Computed values

MoSSe in P-6m2 (+2% biaxial strain in the (0001) plane) was studied in PBE+D3(BJ), where its lowest optical phonon at the zone centre (negative if imaginary) equals 30.53 cm⁻¹.
An ultrathin sheet of IrO$_2$ (+1% biaxial strain in its plane) was studied in DFT-r2SCAN, where its mean distance to the nearest neighbour equals 2.027 Å, its height between the outermost atoms equals 1.770 Å, its shortest distance from O to its first shell of neighbours equals 2.027 Å and its longest distance from O to its first shell of neighbours equals 2.027 Å.
KLuSn$_2$O$_6$ in Amm2, No. 38 was studied in DFT-PBE, where its formation energy equals -2.0 eV/atom.
Within DFT-r2SCAN, rhombohedral Sb in R$\bar{3}$m, No. 166 (at 1.5 GPa) is found to have a volume of 30 Å³/atom. In experiments on Sb (R-3m) at ambient pressure, the volume is 30.20 Å³/atom (diffraction).
Within DFT-PBE, PbCl2-type BaBr$_2$ is found to have a volume of 35 Å³/atom. Measurements on it find a volume of 33.90 Å³/atom (diffraction).
Within DFT-PBEsol, HfSiO$_4$ in I$\bar{4}$m2, No. 119 is found to have a theoretical smallest direct gap of 4.059 eV.
MnRh$_2$O$_4$ in Fd$\bar{3}$m, No. 227 (+6.75% shear strain between [001] and [110]) was studied in DFT-PBE (remark: doubtful), where its electron effective mass equals 0.68 m_e.
IrCoNi$_2$Si$_8$ in P4mm, No. 99 was studied in DFT-PBE, where its density equals 5.963 g/cm³, its mean distance to the nearest neighbour equals 2.348 Å, its lattice constant a equals 3.869 Å, its lattice constant c equals 11.04 Å and its mean distance from the Ir site to its 8 nearest neighbours equals 2.458 Å.
Within revPBE, Zn$_2$PI in P$\bar{6}$m2, No. 187 is found to have a formation energy of -0.1 eV/atom.
An ultrathin sheet of PdPtSe$_2$S$_2$ was studied in DFT-PBEsol, where its electron affinity equals 4.1 eV.
Within DFT-PBE, AgCuNiSn in Pmm2, No. 25 (-1.5% uniaxial strain along [001]) is found to have a longest distance from Cu to its first shell of neighbours of 2.990 Å and a mean transverse strain of 0.528 %.
Ni2AgSn in Fm-3m was studied in DFT-PBEsol (remark: without LO-TO splitting), where its highest zone-center phonon equals 208 cm-1.
WVSe$_4$ in Cmmm, No. 65 was studied in MACE-MPA-0 (machine-learned potential), where its lowest optical phonon at the zone centre (negative if imaginary) equals 22.35 cm⁻¹.
Al6N5P in P3m1 (-1% biaxial strain in the (0001) plane) was studied in RPBE, where its theoretical band gap equals 0.0 eV.
Mg$_3$In$_2$GeO$_8$ in Cm, No. 8 was studied in SevenNet-0 (machine-learned potential), where its volume equals 12 Å³/atom.
Within DFT-r2SCAN, LiSnN in P6$_3$mc, No. 186 is found to have a theoretical smallest direct gap of 2.076 eV.
Pb2ZrSnO6 in Imm2 was studied in DFT-PBEsol, where its volume equals 14 Å³/atom.
SnSO$_5$ in Pnma, No. 62 was studied in DFT-PBE (remark: without LO-TO splitting), where its highest zone-center phonon equals 1214 cm-1.
Within DFT-PBE, B4NPAs2 in R3m is found to have a volume of 11 Å³/atom.
PbGe$_9$ in Cm, No. 8 was studied in DFT-PBEsol, where its volume equals 25 Å³/atom.
Within DFT-PBE, Sr6N2BiAs in Fm-3m is found to have a lowest optical phonon at the zone centre (negative if imaginary) of -31.17 cm⁻¹.
Within DFT-PBEsol, Ba$_3$S$_2$Se in P$\bar{6}$m2, No. 187 is found to have a hole mass (harmonic mean over directions) of 1.762 m_e, a shear modulus (Hill average) of 22.21 GPa, a Young's modulus (Hill average) of 56.91 GPa, an elastic constant C11 of 66.50 GPa and an elastic constant C12 of 31.24 GPa.
Within DFT-r2SCAN, HfZr$_3$S$_8$ in Pmm2, No. 25 is found to have a theoretical band gap of 1.1 eV.
CdHgSSe in P3m1 (-0.8% uniaxial strain along [0001]) was studied in PBEsol+D3, where its volume equals 26 Å³/atom.
Mo$_3$W$_5$N$_8$ in C2/m, No. 12 (+1.2% uniaxial strain along [001]) was studied in DFT-PBE, where its longest distance from N to its first shell of neighbours equals 2.216 Å and its mean transverse strain equals -0.287 %.
Within DFT-PBEsol, TaSi in P6$_3$/mmc, No. 194 (at 3 GPa) is found to have a density of states within about 0.2 eV of the Fermi level of 0.797 states/eV per atom.
GeSiN$_2$ in R3m, No. 160 was studied in PET-MAD-S 1.6+D3(BJ) (machine-learned potential), where its lowest optical phonon at the zone centre (negative if imaginary) equals 149.5 cm⁻¹.
WS$_3$ in P$\bar{4}$2$_1$m, No. 113 was studied in DFT (LDA), where its theoretical smallest direct gap equals 0.842 eV.
Within PBE+U, Cs$_6$NiO$_4$ in P6$_3$mc, No. 186 is found to have a volume of 30 Å³/atom.
Na2SrGeS4 in I-42m (-3% uniaxial strain along [001]) was studied in MACE-MPA-0 (machine-learned potential), where its volume equals 24 Å³/atom. Measurements on unstrained Na2SrGeS4 (R3c) find a volume of 23.15 Å³/atom (296 K, diffraction).
Within DFT-PBEsol, KLiTa2O6 in C2 (remark: doubtful) is found to have an electron effective mass of 2.15 m_e.
Within DFT-PBE, ZnOsAs$_2$ in R3m, No. 160 is found to have a theoretical band gap of 0.0 eV.